Computed values

PBE+D3(BJ) gives příbramite (copper antimony diselenide) in No. 62 (+2.4% (010) biaxial strain, out-of-plane dimension fixed) a theoretical Eg (direct) of 0.637 eV.
PBE+D3(BJ) predicts that TaMoSe4 in Pmmn (+1.5% biaxial strain in the (010) plane) has a unit-cell parameter a of 3.403 Å, a unit cell dimension b of 12.48 Å, a unit-cell edge length c of 5.907 Å, a crystal density of 7.850 g cm⁻³, an average nearest-neighbour interatomic distance of 2.560 Å and a minimum first-shell distance around Mo of 2.555 Å.
r2SCAN meta-GGA gives NaLaZr2O6 in Pmma (+1.2% biaxial strain in the (010) plane) a volume per atom of 13.7 Å3/atom.
SevenNet-0 (machine-learned potential) predicts that monoclinic ordered Ga0.75Al0.25N in No. 6 (33% unlike-species pairs, Pm ordering) has a volume per atom of 11.4 Å3/atom.
r2SCAN meta-GGA gives Ti2V2Si3Ge in Pm (remark: doubtful: it includes the strain energy of another functional's geometry) a formation energy of -0.52 eV/atom.
SevenNet-0+D3(BJ) (machine-learned potential) predicts that monoclinic tin magnesium oxide (SnMgO2) in No. 8 has a volume per atom of 17.0 Å3/atom.
DFT (PBEsol) gives cubic intermetallic ZrPd5 in No. 216 a formation energy of -0.43 eV/atom.
PET-OMAD-S (machine-learned potential) gives Ga4PAs2Sb in I-42m a volume per atom of 23.3 Å3/atom.
TPSS predicts that K2PtH6 in Fm-3m has a volume per atom of 15.4 Å3/atom.
DFT (PBEsol) predicts that monoclinic MoCrC2Se2 in No. 10 has a formation energy of 0.57 eV/atom.
HSE06 hybrid DFT predicts that Sn5SeTe4 in I4/mmm (remark: doubtful: the step to a band edge, which was taken from another method's bands, may not hold here) has a theoretical band gap of 0.00 eV.
PBE0@PBE gives Ge2SeTe in Cm a theoretical Eg (direct) of 1.522 eV.
DFT (PBEsol) predicts that PtNiSi in Amm2 has a volume per atom of 12.9 Å3/atom.
SevenNet-l3i5 (machine-learned potential) gives BaCaNb2O6 in P4/mmm a stiffness matrix element C44 of 36.27 GPa, a ν_VRH of 0.335, a longitudinal sound speed in the polycrystalline material of 6.741 km s⁻¹, an isotropic aggregate VS of 3.355 km s⁻¹ and an elastic Debye temperature θD of 467.1 K.
DFT (PBE) gives hexagonal intermetallic Mn6IrAu in No. 187 a formation energy of 0.00 eV/atom.
DFT (PBE) predicts that Nb3Mo3CN5 in P3m1 has a crystal density of 8.324 g cm⁻³, an average nearest-neighbour interatomic distance of 2.138 Å, a unit-cell parameter a of 3.174 Å, a unit-cell edge length c of 14.83 Å and a mean distance d_avg of the 6 nearest atoms from the Nb site of 2.222 Å.
PBE+D3(BJ) gives trigonal MoTaS3Se in No. 156 a crystal density of 6.720 g cm⁻³, an average nearest-neighbour interatomic distance of 2.454 Å, a unit-cell parameter a of 3.259 Å, a unit-cell edge length c of 12.14 Å and a mean distance d_avg of the 6 nearest atoms from the Ta site of 2.457 Å.
PBE+D3(BJ) predicts that 2H-SnS2 in P-3m1 (+1% biaxial strain in the (0001) plane, other dimensions held) (remark: doubtful) has a theoretical Eg (direct) of 1.411 eV. Experimentally, unstrained SnS2 (CdI2 type (C6), P-3m1) has a smallest direct gap of 2.88 eV (direct transition, optical absorption).
AM05 predicts that CdSn3S3Te in Pmm2 (remark: doubtful) has an average DOS within approximately ±0.2 eV of the Fermi level of 0.103 states/eV per atom.
DFT (PBEsol) predicts that monoclinic yttrium scandium indium nitride (Y2ScIn3N6) in No. 5 (uniaxial strain ε = +2.4% along [001]) (remark: doubtful) has a hole conductivity effective mass (directional harmonic mean) of 0.568 m0.
r2SCAN meta-GGA predicts that orthorhombic TaNbAsP in No. 44 (+0.75% equibiaxial strain in (001)) has an average band velocity magnitude at EF of 3.606 10⁵ m/s, a strain energy of 2.009 meV/atom and a mean biaxial stress (tension positive) of 2.687 GPa.
PW91 gives rhombohedral intermetallic MoCu in No. 166 a volume per atom of 14.2 Å3/atom.
Tersoff (force field) predicts that orthorhombic ordered Si0.375Ge0.625 in No. 25 (+0.75% equibiaxial strain in (100)) has a lowest zone-center optical phonon frequency (negative if imaginary) of 116.5 1/cm.
PBE+U gives tetragonal strontium gadolinium zinc selenide (SrGd2ZnSe5) in No. 140 a unit-cell parameter a of 8.048 Å and a unit-cell edge length c of 14.17 Å.
PET-OMAD-S (machine-learned potential) predicts that a sheet of WCSe (both in-plane lattice constants changed by +1.5%) has a strain energy of 2.130 meV/atom and an average in-plane stress σ2D (+ tensile, − compressive) of 1.065 N/m.
GFN1-xTB (tight binding) gives monoclinic ordered In0.75Al0.25N in No. 6 (+1.5% equibiaxial strain in (100)) a volume per atom of 16.3 Å3/atom.
DFT-LDA predicts that orthorhombic Ga3AlPAs3 in No. 38 has an average electron effective mass of 0.07 m0.
PET-OMat-S (machine-learned potential) predicts that tetragonal potassium hafnium molybdenum oxide (K2HfMoO6) in No. 123 (remark: without LO-TO splitting) has a highest phonon wavenumber at q = 0 (without LO–TO splitting) of 729 1/cm.
PET-OMat-S (machine-learned potential) predicts that monoclinic platinum vanadium silicide (Pt2VSi) in No. 11 (remark: without LO-TO splitting) has a highest phonon wavenumber at q = 0 (without LO–TO splitting) of 390 1/cm.
GFN1-xTB (tight binding) gives orthorhombic Al3PAs2 in No. 44 a lowest zone-center optical phonon frequency (negative if imaginary) of 67.63 1/cm.
DFT-LDA gives zinc-blende BP in F-43m (-4.5% uniaxial strain along [111]) a strain energy of 32.56 meV/atom and a uniaxial stress σ (positive in tension) of -20.98 GPa.
revPBE gives rutile NbO2 in P42/mnm a volume per atom of 12.1 Å3/atom. When NbO2 (I41/a) is measured, the volume is 11.59 Å³/atom (diffraction).